Calculated properties

## ErSF (P4/nmm)
a fit to the RPA's screening (on r2SCAN's bands) results
screening wavenumber: 1.39 Å⁻¹

## TiS (P-6m2)
r2SCAN meta-GGA results
average volume per atom: 14.8 Å^3/atom
observed: TiS (R-3m): volume = 14.86 Å³/atom (diffraction)

## Bi2Au (I4/mmm)
r2SCAN+rVV10 results
formation energy: 0.17 eV atom⁻¹

## InLu2 (P63/mmc), (11-24) slab
r2SCAN meta-GGA results
remark: perhaps lowered by a distortion
γ_surf: 1.15 J m⁻²

## NbGe (P213), (201) surface
DFT (PBEsol) results
work function: 4.30 eV

## MgZr4N5 (I4/m)
r2SCAN meta-GGA results
modulus of elasticity in shear: 167 GPa
E: 408 GPa

## GaV3O (Cmcm)
r2SCAN meta-GGA results
average volume per atom: 12.5 Å^3/atom

## Sn3Ag5Sr2 (Ibam), neutral vacancy on the strontium sublattice (V_Sr), strontium chemical potential at its upper limit
r2SCAN meta-GGA results
formation energy E_f: 3.45 eV

## In8Zn8SbP7S8 (P1), gap: HSE06, wavelength: 589, thickness: 500
r2SCAN meta-GGA results
calculated Kane energy EP of the lowest direct interband transition: 2.55 eV

## DyTlTe4 (P4/nbm)
HSE06 hybrid DFT results
remark: 4f levels left out
calculated smallest valence-to-conduction band separation at the same k-point: 1.59 eV
bandgap calculated with spin–orbit coupling (SOC): 0.44 eV

## TcSc3 (P63/mmc)
r2SCAN meta-GGA results
net magnetization: 0.00 μ_B/atom

## ZrO2 (Pca21), La on Zr's site
r2SCAN, against HSE06's band edges results
EA − EV: 0.87 eV
deepest defect level measured from the nearest band edge: 0.87 eV
defect-related photoluminescence (PL) peak energy: 3.39 eV
classical carrier capture barrier ΔEb: 2.35 eV

## CdMgTe2 (P-4m2)
HSE06 hybrid DFT results
calculated smallest valence-to-conduction band separation at the same k-point: 2.37 eV

## Sn2Au3Ca (Pnma), (201) slab
r2SCAN meta-GGA results
γ_surf: 0.63 J m⁻²

## HfBeBi (P4/nmm), (201) surface
r2SCAN+rVV10 results
γ_surf: 0.12 J m⁻²

## Sn4Sb2P (R-3m), (10-17) slab
r2SCAN+rVV10 results
work function: 4.23 eV

## AlGa2N3 (Cmc21), neutral vacancy on the nitrogen sublattice (V_N)
r2SCAN meta-GGA results
net moment change per monovacancy (ΔM_vac): 1 μ_B

## Ga2HgSe2 (R-3m)
rev-vdW-DF2 results
calculated electronic band gap: 0.85 eV

## MgAgAs-type SnAuSc
HSE06 with spin-orbit coupling where it matters, averaged at 300 K, over all directions results
⟨mh*⟩ (HSE06): 0.47 m₀

## Be2La4SrBaO10 (P21)
HSE06 hybrid DFT results
calculated smallest valence-to-conduction band separation at the same k-point: 5.29 eV

## InNbTe2O8 (Pca21)
r2SCAN meta-GGA results
net magnetization: 0.00 μ_B/atom

## Hf3Te4 (P63/m), (11-20) slab
r2SCAN meta-GGA results
work function: 3.99 eV

## IrFe3 (Fm-3m)
r2SCAN meta-GGA results
mass density: 11.76 g cm⁻³
formation energy ΔEcp relative to the most competing phases: 7 meV/atom
cohesive energy: 5.43 eV atom⁻¹
DOS(EF): 0.28 per eV per atom

## Bi2LuO4Cl (P4/mmm)
r2SCAN meta-GGA results
K0: 80 GPa